* Cd$_{2}$ZnSe$_{3}$ (space group P3m1): DFT-r2SCAN lowest zone-center optical phonon frequency (negative if imaginary) 31.13 cm-1, orientation-averaged phonon thermal conductivity at 300 K 4.922 W/m-K, lattice thermal conductivity perpendicular to the c axis at 300 K 4.845 W/m-K, c-axis component of the lattice thermal conductivity tensor at 300 K 5.075 W/m-K, average κ$_{L}$ at 300 K (isotopically pure) 5.033 W/m-K; vs observed: Cd2ZnSe3 (alloy, P63mc): thermal conductivity = 2.449 W/(m K) (295 K, photopyroelectric diffusivity and effusivity)
* ScPt$_{2}$Ga (space group I$\bar{4}$m2): DFT-PBEsol bulk elastic modulus 175 GPa
* In3AlN3Sb (space group Cm): MS-B86bl computed VBM–CBM gap 0.0 eV
* MgSn$_{5}$ (space group P$\bar{6}$2m), +2.25% uniaxial strain along [0001]: PET-MAD-S 1.6 (machine-learned potential) lowest zone-center optical phonon frequency (negative if imaginary) -35.01 cm-1
* Ca2Cu4Te3Se (space group Cm), at 1.5 GPa: DFT-HSE06 (remark: without LO-TO splitting) highest optical phonon frequency at Γ 211 cm-1
* Hf$_{5}$Co (space group P4/mmm): PET-OMat-S (machine-learned potential) lowest zone-center optical phonon frequency (negative if imaginary) 47.22 cm-1
* ordered WGe$_{0.25}$Si$_{1.75}$ (space group P4mm): rev-vdW-DF2 V/N 14 Å³ per atom
* B2 CoHf: MACE-MPA-0 (machine-learned potential) V/N 16 Å³ per atom; vs observed: volume = 15.84 Å³/atom (diffraction)
* BeZnSTe (space group R3m), +1.6% uniaxial strain along [0001], other dimensions held: PET-OMAD-S (machine-learned potential) strain-induced change in total energy 2.239 meV atom⁻¹, applied uniaxial stress (σ > 0 for tension) 2.107 GPa
* ScBr$_{3}$ (scandium bromide) (space group Pm$\bar{3}$m): DFT-r2SCAN (remark: without LO-TO splitting) highest optical phonon frequency at Γ 167 cm-1
* Nb$_{4}$Rh$_{4}$Sn$_{3}$Sb (space group P$\bar{4}$3m): HSE03 average DOS within approximately ±0.4 eV of the Fermi level 0.768 states/eV per atom
* ZrAlB$_{4}$ (space group Pmmm), 1 + 1 superlattice: PET-MAD-S 1.6 (machine-learned potential) V/N 10 Å³ per atom
* W$_{2}$IrPt (space group Pmmm): DFT-PBEsol bulk elastic modulus 342 GPa
* stannite-type Cu2HgSnTe4: r2SCAN+rVV10 formation energy per atom -0.2 eV atom⁻¹
* Cu$_{2}$CdSiS$_{3}$Se (space group Cm): BLYP+U computed direct gap E$_{g}$,dir 0.941 eV
* Sr$_{2}$AlNbO$_{6}$ (strontium aluminum niobate) (space group P4/mmm): DFT-r2SCAN formation energy per atom -3.3 eV atom⁻¹
* YPd$_{2}$B$_{2}$C (yttrium palladium borocarbide) (space group I4/mmm): HSE12 average DOS within approximately ±0.2 eV of the Fermi level 0.353 states/eV per atom
* Ruddlesden-Popper Ba$_{2}$ZrO$_{4}$, -4.5% biaxial strain in the (001) plane, other dimensions held: DFT-r2SCAN average nearest-neighbor distance 2.207 Å, shortest Zr–neighbor distance in the first coordination shell 2.004 Å, distance from Zr to its farthest first-shell neighbor 2.134 Å
* ScCa$_{2}$BiO$_{6}$ (space group R3), +3.38% shear strain between [0001] and [11-20]: DFT-r2SCAN (remark: without LO-TO splitting) highest optical phonon frequency at Γ 676 cm-1
* Ba$_{2}$HgO$_{3}$ (space group R$\bar{3}$m): DFT-PBEsol elastic stiffness coefficient c$_{13}$ 50.19 GPa, elastic stiffness coefficient c$_{33}$ 134.7 GPa, elastic stiffness coefficient c$_{44}$ 5.81 GPa, Poisson's ratio (Voigt–Reuss–Hill average) 0.404, longitudinal sound velocity v$_{l}$ (polycrystalline) 3.502 km/s, shear sound speed (polycrystalline) 1.409 km/s
* Hf$_{3}$Fe$_{2}$Ni (space group P4/mmm), +2% uniaxial strain along [100]: OFR2 average DOS within approximately ±0.2 eV of the Fermi level 0.818 states/eV per atom, strain-induced change in total energy 4.461 meV atom⁻¹, applied uniaxial stress (σ > 0 for tension) 4.690 GPa
* Ti2CuPd5 (space group I4/mmm): DFT-PBEsol formation energy per atom -0.5 eV atom⁻¹
* Hf$_{3}$Pb (space group Cmcm): SevenNet-0 (machine-learned potential) (remark: doubtful) bulk elastic modulus 107 GPa
* triclinic RbCdSbBr3Cl3 (space group P1), +0.8% uniaxial strain along [100]: AM05 computed VBM–CBM gap 3.2 eV